First-principles data

Compound, Symmetry, Functional, Result, expt.
LuCs₃Cl₆, P2₁/c, r²SCAN, formation energy from the elements -2.46 eV atom⁻¹, -
Fe₂OBr₄, C2/m, r2SCAN+rVV10, highest magnetic moment on any atom 3.30 μ_B; net magnetization 0.00 T; energy of the lowest non-ferromagnetic order relative to the ferromagnetic state -322 meV per magnetic atom, -
KBrO₃ (potassium bromate), R3m, "diffusion Monte Carlo on cohesion (with LDA's fixed nodes, against r2SCAN+rVV10)", cohesive energy correction ΔE_coh from diffusion quantum Monte Carlo -0.27 eV atom⁻¹, -
ScCoC2, Cc, r²SCAN, calculated E_gap 0.00 eV, -
VAg₂RbSe₄, I4̄2m, r2SCAN+rVV10, crystal density 5.22 g/cm^3; energy above the convex hull of competing phases 70 meV atom⁻¹; E_coh per atom 3.50 eV atom⁻¹; total DOS at the Fermi energy 0.02 per eV per atom, -
MoCrNa₂O₄, P2/m, r2SCAN+U, calculated direct band gap 2.88 eV, -
CoGe (cobalt monogermanide), P6/mmm, r²SCAN, mean atomic volume 13.5 Å³/atom, -
Zr₂Cs₅Br₂F₁₁, I4/mmm, r²SCAN, mean atomic volume 26.8 Å³/atom, -
Th2Zn17, R-3m, PET-MAD corrected by r2SCAN, volumetric latent heat ρL_f (with ρ of the cold crystal) 1.84 kJ/cm³, -
Pb₂O₃ (lead sesquioxide), P2₁/c, r²SCAN, formation energy from the elements -1.10 eV atom⁻¹, "formation enthalpy -491.7 kJ/mol, or -1.019 eV/atom (298 K)"
MoTl₂KF₆, Fm3̄m, GGA-PBE, mean atomic volume 19.5 Å³/atom, volume 18.09 Å³/atom (diffraction)
FeScO3, R3m, r2SCAN+U+rVV10, formation energy from the elements -2.78 eV atom⁻¹, -